Formula & Symmetry & Case & experimental value & Theory & Remark & Result \\
\hline
Pd3Au3In2 & Pmmm & -1.5% uniaxial strain along [001] & - & TASK & doubtful: the k-mesh, or the interpolation on it, may be too coarse & density of electronic states g(E) within roughly 0.2 eV on either side of the Fermi level 0.345 states/eV per atom \\
In2Ga5P6Sb & R3m & +0.75% biaxial strain in the (0001) plane & - & PET-OMAD-S (machine-learned potential) & - & energy relative to the unstrained structure 1.079 meV/atom; average of the two in-plane principal stresses (tension taken as positive) 1.031 GPa \\
lanthanum cobalt boride (LaCo$_{12}$B$_6$) & R$\bar{3}$m & - & - & DFT-r2SCAN & doubtful & Voigt–Reuss–Hill shear modulus 122.2 GPa; polycrystalline Young's modulus (Hill) 307.8 GPa; elastic stiffness constant C$_{11}$ 370.4 GPa; elastic stiffness constant C$_{12}$ 146.7 GPa; elastic stiffness constant C$_{13}$ 121.4 GPa; elastic stiffness constant C$_{33}$ 395.6 GPa \\
tungsten palladium nickel germanide (WPd$_2$NiGe$_2$) & P$\bar{4}$m2 & at 3 GPa & - & DFT-r2SCAN & - & mean atomic volume 14.7 Å3/atom \\
intermetallic IrCo$_2$NiGa$_4$ & R$\bar{3}$m & - & - & MACE-MPA-0 (machine-learned potential) & - & elastic stiffness constant C$_{44}$ 38.03 GPa; Poisson's ratio (Voigt–Reuss–Hill average) 0.381; aggregate compressional wave velocity V$_P$ 4.819 km/s; transverse wave speed c$_T$ in a polycrystalline solid 2.117 km/s; elastic Debye temperature θ$_D$ 304.3 K \\
barium zirconium titanium oxide (BaZrTi$_2$O$_7$) & C2 & - & - & DFT-HSE06 & doubtful & harmonic mean of the directional hole effective masses 3.179 m_0 \\
alpha-quartz silica & P3$_1$21 & - & band gap 8.6 eV (XPS valence edge plus core-level electron energy loss onset) & GW (G0W0@PBEsol) & - & theoretical band gap E$_g$ 8.83 eV \\
intermetallic Sc$_2$Ru$_4$GaSn & P4/mmm & - & - & PBEsol+DMFT & - & largest persistent d-electron local moment in the paramagnet 0.148 μ_B; largest unscreened (instantaneous) d-shell local moment 1.459 μ_B; quasiparticle mass enhancement 1.186 \\
tantalum tin selenide (TaSnSe$_2$) & P6$_3$/mmc & - & - & DFT (LDA) & - & density of electronic states g(E) within roughly 0.2 eV on either side of the Fermi level 0.393 states/eV per atom \\
Ru$_2$As$_3$Bi & Pm & - & - & MVS & - & median energy of optical excitations 3.047 eV \\
intermetallic NbCo$_2$ & P6$_3$/mmc & +0.8% equibiaxial strain in (0001) & - & rVV10 & - & density of electronic states g(E) within roughly 0.4 eV on either side of the Fermi level 1.487 states/eV per atom; spin polarisation of the electronic states near the Fermi level -5.36 %; highest spin moment of any atom 0.550 μ_B \\
LaAu4Ge3 & P4/mmm & - & - & DFT-PBEsol & - & ΔH$_f$ -0.39 eV/atom \\
gold tin antimonide (AuSnSb) & P2$_1$3 & +1% equibiaxial strain in (001) & - & DFT-HSE06 & - & theoretical band gap E$_g$ 0.00 eV \\
lead selenide (Pb$_2$Se$_3$) & R$\bar{3}$c & -0.5% equibiaxial strain in (0001) & - & r2SCAN+rVV10 & - & mean atomic volume 30.3 Å3/atom \\
strontium lanthanum hafnium oxide (SrLa$_2$HfO$_6$) & R$\bar{3}$ & - & - & DFT-r2SCAN & - & harmonic mean of the directional hole effective masses 1.702 m_0; Voigt–Reuss–Hill shear modulus 53.72 GPa; polycrystalline Young's modulus (Hill) 137.2 GPa; elastic stiffness constant C$_{11}$ 219.8 GPa; elastic stiffness constant C$_{12}$ 99.45 GPa \\
intermetallic CuSnBi & I4mm & - & - & DFT (LDA) & - & density of electronic states g(E) within roughly 0.2 eV on either side of the Fermi level 0.442 states/eV per atom \\